hybrid DFT (HSE06) gives tetragonal Mg₂GeO₄ (I-42d) ((001) in-plane biaxial strain of -1.5%) a calculated E_g of 5.19 eV. In experiments on Mg2GeO4 (spinel, Fd-3m), the optical gap is 5.1 eV (film, spectroscopic ellipsometry).
r2SCAN+D3(BJ)-ATM predicts that Zr2I5Cl (Amm2) has a ΔH_f of -1.51 eV/atom.
MS2 predicts that hexagonal SrCd₃Ga₂ (P6/mmm) has a ΔH_f of -0.20 eV/atom.
rMS-RPBEl predicts that tetragonal WN (I4₁md) has an average volume per atom of 10.2 Å3/atom. As measured, WN (P-6m2) has a volume of 10.23 Å³/atom (diffraction).
PET-MAD-S 1.6 (machine-learned potential) predicts that rhombohedral CdSn₂As₂ (R-3m) has an elastic modulus C44 of 7.52 GPa, a Poisson's ratio (Hill) of 0.361, a longitudinal sound velocity v_l (polycrystalline) of 3.224 km/s, a shear sound speed (polycrystalline) of 1.506 km/s and a θ_D from the mean sound velocity of 173.1 K.
DFT (r2SCAN) gives monoclinic MnIr₂ (C2/m) (remark: not the ground state; doubtful) a θ_D from the mean sound velocity of 447.5 K.
HSE06+D3(BJ) gives γ-SeO₂ (shear strain of +1.8% between the [001] and [100] directions) a calculated E_g of 5.08 eV.
rVV10 predicts that trigonal Cr₂Ga₂Se₅ (P-3m1) has a lowest optical phonon frequency at Γ (imaginary shown as negative) of 28.33 cm-1.
rVV10 predicts that triclinic C₁₆H₁₀ZnN₄O₂ (P-1) (uniaxially strained by -1.2% along [100]) (remark: doubtful: the cell isn't fully relaxed) has an average volume per atom of 9.8 Å3/atom.
DFT (LDA) gives Y3Ni2MnAl3 (P-62m) a DOS within ~0.2 eV of E_F of 0.848 states/eV per atom, a spin polarisation near the Fermi level of 0.32 % and a largest atomic spin magnetic moment of 2.267 Bohr magnetons.
HSE06+D3 predicts that C11H24Cl6Al2Te2 (P-1) has a calculated E_g of 5.26 eV.
MS-PBEl predicts that Nb4B2GeSe (P-6m2) has a DOS within ~0.2 eV of E_F of 0.354 states/eV per atom.
DFT (r2SCAN) predicts that cubic SrB₆ (Pm-3m) (uniaxially strained by -1.5% along [110]) has a mass per unit volume of 3.468 g cm⁻³, a mean nearest-neighbour (NN) spacing of 1.889 angstrom, a smallest first-neighbour distance of boron of 1.694 angstrom, a maximum distance from B to its first-shell neighbors of 1.760 angstrom and an average lateral strain of 0.366 %. Experiment gives unstrained SrB6 (Pm-3m) a density of 3.39 g/cm³.
DFT-PBEsol predicts that rhombohedral Pb₂BiI (R-3m) has a lowest optical phonon frequency at Γ (imaginary shown as negative) of 47.79 cm-1.
DFT (r2SCAN) gives Ti5Ga6 (Cmmm) an average volume per atom of 15.8 Å3/atom.
DFT-PBEsol predicts that rhombohedral AgSbO₂ (R-3m) has an average volume per atom of 15.2 Å3/atom.